derived from a search for surface states (r2SCAN+rVV10) gives (H3O)NH4Ge2I6 (R3) (remark: may differ on a face or cut of like energy) a surface band gap as a percentage of the bulk gap at the semi-local level of 100 %. DFT-r2SCAN gives the (102) surface of AcRhAsO (P4/nmm) a ΔE_ads of undissociated H2 at the r²SCAN level of -0.10 eV. DFT-r2SCAN predicts that Al12 C12 Hf1 Zr2 (#164) has a mass density of 4.33 g/cc, a decomposition energy (negative if stable) of 14 meV atom⁻¹, a crystal binding energy relative to isolated atoms of 6.04 eV atom⁻¹ and a total DOS at the Fermi energy of 0.11 per eV per atom. DFT-r2SCAN predicts that pyrochlore neodymium zirconate has a bulk modulus B0 of 176 GPa. In experiments on it, the bulk modulus is 145 GPa (powder, high-pressure X-ray diffraction).